{"formula": "MnRhGe", "sg": "Pnma", "xc": "r2SCAN meta-GGA", "bulk modulus B0 [GPa]": 134}
{"formula": "CoNiPt2", "sg": "P4/mmm", "case": "(102) surface", "xc": "r2SCAN meta-GGA", "remark": "on (102), next to Ni", "activation barrier Ea for H2S(ads) dissociation calculated with the r2SCAN functional [eV]": 0.17, "TS energy for H2S bond scission calculated with the r2SCAN meta-GGA [eV]": -0.58}
{"formula": "Hf4TaC5", "sg": "R-3m", "xc": "r2SCAN meta-GGA", "magnetization M [μ_B/atom]": 0.00}
{"formula": "Ba2HfO4", "sg": "I4/mmm", "xc": "derived from r2SCAN, and from the RPA on the lowest face (on RPBE's orbitals, with r2SCAN's relaxation)", "Griffith fracture toughness KIc from the RPA surface energy [MPa √m]": 0.462}
{"formula": "ZrCoSi3", "sg": "Cmmm", "xc": "r2SCAN meta-GGA", "magnetization M [μ_B/atom]": 0.00}
{"formula": "ScAsS", "sg": "P4/nmm", "case": "neutral S vacancy (VS)", "xc": "r2SCAN meta-GGA", "net magnetic moment of the vacancy supercell relative to the pristine supercell [μ_B]": 0.00}
{"formula": "Y6WO12", "sg": "R-3", "xc": "r2SCAN meta-GGA", "depth of the hole polaron level [eV]": 1.98, "hole self-trapping energy [eV]": 0.738}
{"formula": "Ni3In2Se2 shandite", "xc": "r2SCAN+rVV10", "formation energy per atom [eV per atom]": -0.37}
{"formula": "Pd7CdAs2", "sg": "I4/mmm", "xc": "r2SCAN meta-GGA", "formation energy per atom [eV per atom]": -0.39}
{"formula": "Co3S4", "sg": "Fd-3m", "xc": "r2SCAN meta-GGA", "magnetization M [μ_B/atom]": 0.00}
{"formula": "Fe4AlSi3", "sg": "R3", "xc": "r2SCAN meta-GGA", "maximum on-site magnetic moment [μ_B]": 1.57, "magnetisation μ0M [T]": 0.70, "magnitude of the spin polarisation of the Fermi-level density of states [%]": 69, "energy change from FM to the most stable non-FM ordering [meV per magnetic atom]": 30}
{"formula": "(001) Au3SnP7 surface", "sg": "P21/m", "xc": "band alignment in G0W0 (on r2SCAN's bands)", "quasiparticle ionisation energy (IE) from G_0W_0 [eV]": 5.09, "depth of the G0W0 conduction band minimum below the vacuum level at the most stable surface [eV]": 4.75}
{"formula": "KZnInSe3", "sg": "Cmcm", "xc": "r2SCAN meta-GGA", "magnetization M [μ_B/atom]": 0.00}
{"formula": "(101) Co2AuTe4 surface", "sg": "C2/m", "case": "non-spin-polarized", "xc": "r2SCAN+rVV10", "surface energy per unit area [J m⁻²]": 0.49}
{"formula": "Tm5URu6", "sg": "Immm", "xc": "r2SCAN meta-GGA", "remark": "4f moments left out", "magnetization M [μ_B/atom]": 0.00}
{"formula": "Y5CuTe4", "sg": "I4/m", "case": "neutral Te vacancy (VTe)", "xc": "r2SCAN meta-GGA", "net magnetic moment of the vacancy supercell relative to the pristine supercell [μ_B]": 0.00}
{"formula": "Ag2SiSe3", "sg": "Cmc21", "case": "As on the Se site (AsSe)", "xc": "the study of a defect (r2SCAN+rVV10, against HSE06's band edges)", "defect formation energy at mid-gap under the most favorable growth conditions [eV]": 0.30}
{"formula": "K2TiS3", "sg": "C2/c", "xc": "HSE06 hybrid DFT", "computed bandgap energy [eV]": 2.16}
{"formula": "Ba2Pt", "sg": "R-3m", "xc": "r2SCAN meta-GGA", "formation energy per atom [eV per atom]": -0.73}
{"formula": "trirutile LiNbWO6", "xc": "HSE06 hybrid DFT", "mean atomic volume [Å³ per atom]": 11.3, "experiment": "volume = 11.29 Å³/atom (diffraction)"}
{"formula": "InGeTe2", "sg": "R-3m", "case": "neutral In vacancy", "xc": "r2SCAN+rVV10", "net magnetic moment of the vacancy supercell relative to the pristine supercell [μ_B]": 0.00}
{"formula": "DyTiO3Cl", "sg": "C2/m", "xc": "r2SCAN meta-GGA", "mean atomic volume [Å³ per atom]": 14.8}
{"formula": "(111) full-Heusler Fe2VAl surface", "case": "non-spin-polarized", "xc": "r2SCAN+rVV10", "remark": "may be polar", "surface energy per unit area [J m⁻²]": 4.23}
{"formula": "KBaAsO4", "sg": "Pnma", "case": "face: (0 1 1)", "xc": "a learned potential, on slabs that it relaxed and DFT didn't", "weighted surface energy ⟨γ⟩ from the Wulff construction (slabs optimised with an ML potential, not with DFT) [J m⁻²]": 0.64, "area fraction of the dominant facet family in the Wulff shape (MLIP-relaxed slabs, no DFT relaxation) [%]": 31, "equilibrium morphology flatness from MLFF-optimised slabs without DFT re-optimisation": 1.207, "elongation of the Wulff polyhedron based on surface slabs relaxed by a machine-learned force field instead of DFT": 1.05, "sphericity Ψ of the Wulff construction from slabs optimized with a machine-learned interatomic potential and not with DFT": 0.94, "relative area of the {011} form in the equilibrium morphology (slabs optimised with a machine-learning force field, not by DFT) [%]": 2}